Computed values

WS2, 2D form, +1% uniaxial strain along a shortest lattice vector, other dimensions held; r2SCAN meta-GGA; lowest optical phonon frequency at Γ (imaginary shown as negative) 291.1 1/cm
ZrSiO4 (#13); PBE0@PBE; theoretical direct gap Eg,dir 6.596 eV
Mn2ZrTiO6 (#146), -0.75% biaxial strain in the (0001) plane; DFT (PBE); maximum spin magnetic moment on a single atom 4.667 μB
paraelectric SrBi2Ta2O9 (#139), at 6 GPa; DFT (PBEsol); hole effective mass (harmonic mean over directions) 1.413 mₑ
AgCu2Ga (#123), +3% biaxial strain in the (001) plane; r2SCAN meta-GGA; atomic volume 13.8 Å^3/atom
GeSi3 (#10); GFN1-xTB (tight binding); lowest optical phonon frequency at Γ (imaginary shown as negative) 71.29 1/cm
LiNiP (#129); BLYP; DOS within ~0.2 eV of EF 0.690 states/eV per atom
Mg2GeSiO6 (#146); mBJ; effective mass of electrons 0.49 mₑ
Cd4ZnO5 (#166); DFT (PBEsol); atomic volume 12.4 Å^3/atom
TbNi10Si2 (#129); DFT (PBE); E_f -0.44 eV/atom
P (#64), at 0.5 GPa; DFT-LDA; DOS within ~0.2 eV of EF 0.071 states/eV per atom
Mn2FeTe3 (#167), +1.5% biaxial strain in the (0001) plane; DFT (PBEsol); lattice constant a 7.211 Å; unit cell dimension c 15.61 Å; theoretical density 7.773 g cm⁻³; mean nearest-neighbour (NN) spacing 2.637 Å; shortest bond length from Te to its first coordination sphere 2.705 Å; maximum first-shell bond length around tellurium 2.775 Å
Rb2AuMnCl6 (#164); r2SCAN meta-GGA (remark: doubtful: it includes the strain energy of another functional's geometry); E_f -1.46 eV/atom
MgGeN2 (#166); PET-MAD-S 1.6 (machine-learned potential); bulk modulus B0 208 GPa
VCoSi (#216); MACE-MPA-0 (machine-learned potential); G_Hill 73.23 GPa; polycrystalline Young's modulus (Hill) 195.0 GPa; single-crystal elastic constant C11 286.5 GPa; single-crystal elastic constant C12 146.4 GPa; single-crystal elastic constant C44 75.44 GPa; isotropic Poisson ratio (VRH) 0.332
Pb2Ti2P3Cl3 (#187); DFT (PBEsol); theoretical bandgap 0.00 eV
Hg2SSe (#115), +1% biaxial strain in the (001) plane, other dimensions held; MACE-MPA-0 (machine-learned potential); lowest optical phonon frequency at Γ (imaginary shown as negative) 18.76 1/cm
MoTiB2 (#109); r2SCAN meta-GGA; DOS within ~0.2 eV of EF 0.220 states/eV per atom
SnSTe (#216); DFT (PBEsol); atomic volume 28.7 Å^3/atom
MgSn2O3, 2D form, +1% uniaxial strain along a shortest lattice vector; r2SCAN meta-GGA; ionization energy 5.14 eV
Rb2PtS2 (#71), -1.2% uniaxial strain along [100]; r2SCAN meta-GGA; theoretical direct gap Eg,dir 2.129 eV
CaMn2Sb2 (#164), -2.4% biaxial strain in the (0001) plane, other dimensions held; BLYP; maximum spin magnetic moment on a single atom 3.917 μB; strain energy 10.09 meV per atom; mean in-plane stress (negative in compression) -2.540 GPa [measured: unstrained CaMn2Sb2 (trigonal CaAl2Si2-type, P-3m1): ordered moment = 2.8 μB (for Mn, neutron diffraction)]
rutile GeO2 (P42/mnm), -1% biaxial strain in the (100) plane; HSE06@PBE; theoretical direct gap Eg,dir 3.155 eV [measured: unstrained GeO2 (rutile, P42/mnm): band gap = 4.68 eV (10 K, optical absorption)]
Na6S5O (#143), +2% uniaxial strain along [1-100], other dimensions held; DFT (PBEsol); strain energy 1.286 meV per atom; longitudinal stress in uniaxial tension (+) or compression (−) 0.967 GPa